Computed values

trigonal InAlPSb (space group P3m1)
functional: GGA-PBE
V/N: 28 Å3/atom

PbO-type iron monotelluride
functional: rev-vdW-DF2
V/N: 21 Å3/atom
expt.: FeTe (P63/mmc): volume = 17.67 Å³/atom (diffraction)